Lattice constant a, by material and method

D022 TaAl3 (I4/mmm). Calculations give 3.796 Å with DFT (LDA), 3.829 Å with DFT-HSE06 and 3.83 Å with DFT-PBEsol. In the lab it is 5.433 Å (D0_22 type, larger face-centred cell), 3.851 Å (D0_22), 3.85 Å (TiAl3 type (DO22)) and 3.84 Å (tI8).

Be17Ta2 (R-3m). Calculations give 7.347 Å with DFT-r2SCAN. Experiment gives 7.388 Å (Th2Zn17 type).

CsPrS2 (P63/mmc). Calculations give 4.178 Å with DFT-PBEsol. Experiment gives 4.237 Å.

Lu6WO12 (R-3). Calculations give 9.63 Å with DFT-r2SCAN and 9.648 Å with DFT-HSE06. Measurements give 9.618 Å.

BaOs4Sb12 skutterudite. Calculations give 9.402 Å with DFT-r2SCAN. Experiment gives 9.34 Å (filled skutterudite).

B2 MgSc (Pm-3m). Calculations give 3.597 Å with DFT-PBE, 3.598 Å with DFT-r2SCAN and 3.563 Å with DFT-PBEsol. Measurements give 3.597 Å (CsCl type, 298 K) and 3.594 Å (CsCl type, in two-phase alloy with 31.7 at.% Sc).

Ni3Ga7 (Im-3m). Calculations give 8.359 Å with DFT-r2SCAN. Experiment gives 8.428 Å (single crystal, single-crystal X-ray diffraction).

CsCl-type CsH. Calculations give 3.819 Å with DFT-r2SCAN, 3.85 Å with DFT-PBE and 3.832 Å with DFT-HSE06. Experiment gives 3.82 Å (powder, 100 K).

tetragonal Nb5Ge3. Calculations give 6.686 Å with DFT-r2SCAN, 10.15 Å with DFT-HSE06 and 10.15 Å with PBE0. In the lab it is 10.165 Å (tetragonal, X-ray diffraction) and 10.14 Å (W5Si3 type).

LaRuAsO (P4/nmm). Calculations give 4.124 Å with DFT-r2SCAN and 4.093 Å with DFT-PBEsol. Experiment gives 4.119 Å and 4.12 Å (ZrCuSiAs type, tetragonal, 300 K, powder XRD).

BaCeN2 (P63/mmc). Calculations give 3.637 Å with DFT-HSE06 and 3.642 Å with DFT-PBEsol. In the lab it is 3.651 Å (X-ray and neutron powder diffraction).

YNi2P2 (I4/mmm). Calculations give 3.829 Å with DFT-PBEsol and 3.879 Å with DFT-PBE. Experiment gives 3.859 Å (powder).

NiAs-type CoSb (P63/mmc). Calculations give 3.847 Å with DFT-r2SCAN and 3.822 Å with DFT-PBEsol. Experiment gives 3.91 Å (hexagonal, X-ray diffraction), 3.893 Å (hexagonal, X-ray powder diffraction), 3.87 Å (NiAs type) and 3.876 Å (B8_1).

Sr2BN2Br (R-3m). Calculations give 4.126 Å with DFT-r2SCAN and 4.085 Å with DFT-PBEsol. In the lab it is 4.117 Å (powder X-ray diffraction).

CsCl-type YbIr. Calculations give 3.355 Å with DFT-r2SCAN. In the lab it is 3.346 Å (diffraction).

Pt2Te3 (R-3m). Calculations give 4.018 Å with PBE+D3(BJ), 4.024 Å with DFT-r2SCAN and 4.011 Å with DFT-PBEsol. Experiment gives 4.003 Å (diffraction).